Computed values

In2SeS in R3m | LDA | volume: 26.7 Å³ per atom
tellurium dioxide, thin (001)-oriented layer, about 9 Å thick, with Se for the outermost Te | PBEsol | calculated band gap: 2.32 eV
1T'-TaTe2 in C2/m, sheet, 1 layer | r²SCAN+D3(BJ) (remark: doubtful) | density of states within about 0.2 eV of the Fermi level: 0.460 states/eV per atom
CuCrS2 in R3m | r2SCAN | calculated band gap: 0.56 eV [experiment: CuCrS2 (R3m): band gap 0.83 eV (nanostructure, UV-vis-NIR absorption)]
Hf2ZrTiS8 in P2/m, 2D slab, 1 layer | PBE+D3(BJ) | hole mass (harmonic mean over directions): 0.225 m_e
Pb3SiC2, neutral V(Si) defect in a sheet, 24-atom cell | PBEsol | density of states within about 0.4 eV of the Fermi level: 0.364 states/eV per atom
HfMoCN in P3m1 | SevenNet-l3i5 (machine-learned potential) (remark: without LO-TO splitting) | top optical phonon: 684 cm⁻¹
TaNb in Cmmm | PBEsol | energy of formation: 0.00 eV per atom
PtSeTe in P3m1, (11-20) surface, 3.9 Å film | PBEsol | electron affinity: 4.22 eV
wurtzite mercury selenide(11-20) surface, 6.5 Å film | PBEsol | mean distance to the nearest neighbour: 2.603 Å | distance between the film's outermost nuclei: 4.643 Å | shortest distance between two atoms: 2.574 Å
ZrTi4N5(001) surface in I4/m, 8.6 Å film | PBEsol | work function: 2.69 eV
Hf2S2SeTe in P3m1, neutral V(Hf) defect (6-fold site), 24-atom cell, from the pure elements | rVV10 (remark: doubtful: the cell, or its vacuum, may be too small for this result) | defect formation energy: 6.11 eV
orthorhombic BaI2 in Pnma, (001) surface, 21.7 Å film | PBE | surface energy: 0.10 J/m²
chalcopyrite copper aluminum diselenide(110) surface, 8.0 Å film | r²SCAN+D3(BJ)-ATM | electron affinity: 3.77 eV
Ag2BiO3 in Pc | PBEsol | calculated widest gap near the Fermi level: 1.028 eV | calculated gap between filled and empty levels: 0.567 eV [experiment: Ag2BiO3 (orthorhombic Pnn2): band gap 1.25 eV (ceramic, spectroscopic ellipsometry)]
HfTaC2(10-10) surface in R-3m, 3.7 Å film | PBEsol | mean distance to the nearest neighbour: 2.117 Å | distance between the film's outermost nuclei: 2.432 Å | shortest distance between two atoms: 2.051 Å
Co3V2Si4 in P-3m1, neutral Si interstitial, 36-atom cell | PBEsol | largest shift of a host atom: 2.276 Å
C54 titanium disilicide(010) surface, 10.2 Å film | PBEsol | mean distance to the nearest neighbour: 2.502 Å | distance between the film's outermost nuclei: 9.234 Å | shortest distance between two atoms: 2.478 Å
SnGe3Si2N8 in Pm, neutral N vacancy (site 4 of 8), 28-atom cell, from the pure elements | PET-OMat-S (machine-learned potential) | defect formation energy: 1.36 eV
HfSSe in P3m1, 2D slab, 2 layers | PBE | calculated smallest direct gap: 1.556 eV
Zn6TeS2Se3 in C2 | PET-OMAD-S+D3(BJ) (machine-learned potential) | bulk modulus: 69 GPa
rock-salt ZrN in Fm-3m, neutral N interstitial, 32-atom cell | r2SCAN | largest shift of a host atom: 0.329 Å
ZrTiN2 in R-3m, neutral V(Zr) defect, 28-atom cell, from the pure elements | optB88-vdW (remark: doubtful: it includes the strain energy of another functional's geometry) | defect formation energy: 2.18 eV
magnesium cobalt sulfide in Fd-3m, P(S) defect, 1 in 16 | PBEsol (remark: doubtful: the moment doesn't fit the electron count, so bands are partly filled on this k-mesh) | net spin moment of the cell: 0.548 μB | largest spin moment on one atom: 0.097 μB
PdNiGe2(100) surface in Pmn2_1, 7.0 Å film | RPBE | work function: 4.37 eV
NiFe in P4mm, (110) surface, 3.5 Å film | PBE | net moment: 1.80 μB per atom
Sn2GeSiO8 in C2 | PBEsol (remark: doubtful) | hole mass (harmonic mean over directions): 4.380 m_e
monoclinic indium germanate(110) surface, 10.6 Å film | PBEsol | electron affinity: 5.88 eV
KTiS2 in R-3m, (11-20) surface, 5.5 Å film | PBE (remark: doubtful: the gap is so narrow that the bands may be crossed or inverted) | calculated band gap: 0.02 eV
rutile-type PdF2 in P42/mnm | vdW-DF-cx | density of states within about 0.2 eV of the Fermi level: 0.760 states/eV per atom
W3Ge2Si4 in C2/m, Al(Si) defect (next to 2 Ge, 3 Si and 5 W), 1 in 12 | SevenNet-l3i5 (machine-learned potential) | substitution energy: -0.23 eV
ZrTiSe4 in P2/m, neutral Ti interstitial, 24-atom cell, from the pure elements | rev-vdW-DF2 (remark: doubtful: it includes the strain energy of another functional's geometry) | defect formation energy: -1.63 eV